Calculated properties

We ran HSE on Br2Sn (space group Pnma) and found that its calculated bandgap energy is 3.21 eV. In the lab, it shows a band gap of 3.4 eV.

We ran r²SCAN on the (111) surface of C15 LaOs2 (space group Fd-3m) and found that its E_vac − E_F is 2.35 eV.

When VNi6Si (space group P4/mmm) is calculated with r²SCAN, the largest local moment is 0.37 μB, the saturation magnetisation μ_0M_s is 0.06 T, the magnitude of the spin polarization at the Fermi level is 45 % and the ferromagnetic stabilization energy relative to the lowest competing magnetic order is 2 meV per magnetic atom.

We ran r2SCAN+U+rVV10 on Cl4CoLi2 (space group Cmmm) and found that its largest local moment is 2.67 μB, its saturation magnetisation μ_0M_s is 0.00 T and its ferromagnetic stabilization energy relative to the lowest competing magnetic order is -2 meV per magnetic atom. In experiments on it, the ordered moment is 2.1 μB (for Co, 1.5 K, zero-field neutron powder diffraction) and the saturation moment per atom is 0.34 μB (powder, in a saturating field, 2.5 K, SQUID magnetisation at 70 kOe).

When AsGeH3O6 (space group Pc) is calculated with r2SCAN+rVV10, the calculated bandgap energy is 2.84 eV.

When Ir7Np12 (space group R-3) is calculated with r²SCAN, the largest local moment is 3.54 μB, the saturation magnetisation μ_0M_s is 1.27 T, the magnitude of the spin polarization at the Fermi level is 40 % and the ferromagnetic stabilization energy relative to the lowest competing magnetic order is 5 meV per magnetic atom.

We ran HSE06+D3 on As2Ga4SSi (space group I-42m) and found that its calculated bandgap energy is 1.88 eV.

When EuSi3 (space group I-4m2) is calculated with r²SCAN, the total magnetic moment per atom is 0.00 μ_B/atom.

When AlLa2MnO6 (space group Pmc21) is calculated with r2SCAN+U, the density is 6.57 g/cc, the formation energy with respect to competing phases is 13 meV per atom and the density of states at the Fermi level is 0.04 per eV per atom.

We ran GGA-PBEsol on BBa2C3N3 (space group Cm) (compare: mixture) and found that its PBEsol band gap is 1.44 eV.

When AgF3Mn (space group Pm-3m) is calculated with r2SCAN+U, the largest local moment is 4.19 μB, the saturation magnetisation μ_0M_s is 0.00 T and the ferromagnetic stabilization energy relative to the lowest competing magnetic order is -20 meV per magnetic atom.

When Li2MgTa2O7 (space group P-1) is calculated with r²SCAN, the shear modulus is 57 GPa and the Young's modulus of elasticity is 146 GPa.